Calculated properties

At the DFT-PBEsol level, PdPt2Co3O6 [C2/m] shows a mean atomic volume of 10 Å3/atom.
In the lab, Si (Fd-3m) shows a volume of 20.02 Å³/atom (diffraction). According to PET-OMat-S (machine-learned potential), diamond cubic elemental silicon [Fd-3m] has a mean atomic volume of 20 Å3/atom.
In the lab, BaPbO3 (Imma) shows a volume of 15.44 Å³/atom (diffraction). At the DFT (LDA) level, barium lead oxide [Imma] shows a mean atomic volume of 15 Å3/atom.
According to MACE-MPA-0 (machine-learned potential), Ge4HfSn2SiO16 [P1] has a mean atomic volume of 18 Å3/atom.
At the DFT-PBE level, Pb3HfZrTiO9 [Cm] shows a mean atomic volume of 14 Å3/atom.
When AuPb2 (I4/mcm) is measured, the volume is 25.13 Å³/atom (diffraction). According to EAM (force field), AuPb2 [I4/mcm] (remark: doubtful: it relaxed to a cell whose proportions differ from the given one's by over 8%) has a mean atomic volume of 26 Å3/atom.
At the SevenNet-l3i5 (machine-learned potential) level, BaCuNiAs2 [I-4m2] shows a mean atomic volume of 21 Å3/atom.
At the PBE+D3(BJ) level, BiVC2 [P63mc] shows a mean atomic volume of 17 Å3/atom.